Computed values

Task: estimate the r²SCAN+rVV10 result for NbMo3S8 (No. 44) (-1% biaxial strain in the (001) plane) (remark: doubtful).
Answer: density of states within about 0.4 eV of the Fermi level 0.227 states/eV per atom

Experimentally, AlPt (P213) has a density of 12.8 g/cm³ (X-ray) and a = 4.863 Å (FeSi type, powder XRD with LaB6 standard).
Task: estimate the r²SCAN result for B20 AlPt.
Answer: density 12.71 g/cm³, mean distance to the nearest neighbour 2.604 Å, lattice constant a 4.877 Å and mean distance from the Al site to its 7 nearest neighbours 2.610 Å

Q: What does GGA-PBEsol give for a nanosheet of Pb2SSe (remark: doubtful)?
A: The electron affinity is 3.06 eV.

Task: estimate the PBE0 result for HfZr3O8 (No. 121) (-3.6% biaxial strain in the (001) plane).
Answer: theoretical smallest direct gap 6.890 eV

Q: What does GGA-PBEsol give for CoNi2Cu (P2/m) (-1.6% uniaxial strain along [010])?
A: The net moment is 0.67 μB/atom.

Task: estimate the GGA-PBE result for Pb3HgSe4 (No. 166).
Answer: hole mass (harmonic mean over directions) 0.550 m_e

Q: What does GGA-PBEsol give for KNaTa2S6 (No. 123) (at 8 GPa)?
A: The change in volume is -7.299 %.

Q: What does GGA-PBEsol give for Be2C (Fm-3m)?
A: The theoretical smallest direct gap is 4.102 eV.

Task: estimate the WC result for TiMoN2 (No. 164).
Answer: density of states within about 0.2 eV of the Fermi level 0.266 states/eV per atom

Task: estimate the GGA-PBE result for CoCu (No. 194).
Answer: density of states within about 0.2 eV of the Fermi level 1.004 states/eV per atom, mean Fermi velocity 3.180 10⁵ m/s, spin polarisation near the Fermi level -66.54 %, largest spin moment on one atom 1.586 μB, Drude plasma energy (mean over directions) 6.411 eV and Drude plasma energy (in the basal plane) 6.740 eV

Q: What does LAK give for Sc2InAlN4 (Cmmm) (+2% uniaxial strain along [100], other dimensions held)?
A: The hole mass (harmonic mean over directions) is 0.357 m_e, the energy relative to the unstrained cell is 5.717 meV/atom and the uniaxial stress, positive in tension is 8.247 GPa.

Task: estimate the vdW-DF-cx result for Co2PtNi (No. 47).
Answer: energy of formation -0.02 eV/atom

Q: What does r²SCAN give for AuAg2CuIn (No. 160)?
A: The energy of formation is 0.07 eV/atom.

Task: estimate the r²SCAN+rVV10 result for a nanosheet of Ge2SeTe (+1% biaxial strain in its plane).
Answer: mean distance to the nearest neighbour 2.614 Å, height between the outermost atoms 8.746 Å, shortest distance from Te to its first shell of neighbours 2.756 Å and longest distance from Te to its first shell of neighbours 3.496 Å

Task: estimate the GGA-PBEsol result for wurtzite zinc oxide (No. 186) (-0.5% uniaxial strain along [11-20]).
Answer: energy relative to the unstrained cell 0.132 meV/atom and uniaxial stress, positive in tension -0.587 GPa

In experiments on unstrained InSb (zincblende, F-43m), the highest zone-centre phonon is 179.6 cm⁻¹ (300 K, polarized micro-Raman).
Task: estimate the PBE+D3 result for wurtzite indium antimonide (+2.4% uniaxial strain along [1-100]) (remark: without LO-TO splitting).
Answer: top optical phonon 173 cm-1

Q: What does PBE+U give for a nanosheet of nickel chloride?
A: The electron affinity is 4.56 eV.

Measurements on unstrained Sr3P2O8 (R-3m) find a volume of 12.76 Å³/atom (diffraction).
Q: What does r²SCAN give for palmierite-type Sr3P2O8 (+2% uniaxial strain along [11-20])?
A: The volume is 12.9 Å³/atom.

Task: estimate the optB88-vdW result for Sb2Sr2ZnFe2O8 (I4/mmm).
Answer: net moment 0.37 μB/atom

Q: What does GGA-PBE give for Si4Ge3C (No. 6)?
A: The volume is 18.9 Å³/atom.

Task: estimate the GGA-PBE result for Si5Ge3 (No. 215).
Answer: hole mass (harmonic mean over directions) 0.162 m_e

Q: What does rigid-ion Morse (force field) give for rutile GeO2 (P42/mnm) (+2.25% biaxial strain in the (110) plane)?
A: The lowest optical phonon at the zone centre (negative if imaginary) is 193.6 cm⁻¹.

Q: What does GGA-PBE give for Ba2CaTi3O9 (No. 123) (+1% biaxial strain in the (001) plane)?
A: The strain normal to the (001) plane is -0.668 %.

Q: What does GGA-PBE give for Ba3TiO5 (I4/mcm) (at 16 GPa)?
A: The change in volume is -15.12 %.

As measured, unstrained Pt3Al (phase not stated) has a density of 17.453 g/cm³ (X-ray).
Q: What does GGA-PBEsol give for Pt3Al (Pm-3m) (+3% uniaxial strain along [110])?
A: The density is 17.35 g/cm³, the mean distance to the nearest neighbour is 2.725 Å, the shortest distance from Al to its first shell of neighbours is 2.725 Å, the longest distance from Al to its first shell of neighbours is 2.818 Å and the mean transverse strain is -0.923 %.

Task: estimate the GGA-PBE result for ZrWO5 (No. 1).
Answer: energy of formation -2.62 eV/atom

Q: What does MACE-MPA-0 (machine-learned potential) give for Cu2CdSnO4 (P-3m1) (+3.6% shear strain between [1-100] and [11-20])?
A: The energy relative to the unstrained cell is 2.171 meV/atom and the shear stress is 1.291 GPa.

Q: What does revPBE give for ZrNb4N5 (No. 71) (remark: doubtful: it includes the strain energy of another functional's geometry)?
A: The energy of formation is -1.00 eV/atom.

Measurements on BaZrO3 (Pm-3m) find a smallest direct gap of 4.86 eV (cubic perovskite, UV-visible transmittance).
Task: estimate the GW (G0W0@PBE) result for cubic perovskite barium zirconate (started as R3m).
Answer: theoretical smallest direct gap 4.852 eV

Task: estimate the GGA-PBE result for Mg2CdZnS4 (No. 121) (remark: without LO-TO splitting).
Answer: top optical phonon 333 cm-1

Task: estimate the PBE+rVV10L result for CsTlIBr (No. 123) (remark: doubtful: it includes the strain energy of another functional's geometry).
Answer: energy of formation -1.30 eV/atom

Q: What does GGA-PBE give for Ga3B3N5As (No. 8) (+0.8% uniaxial strain along [100])?
A: The mean electron mass is 0.35 m_e.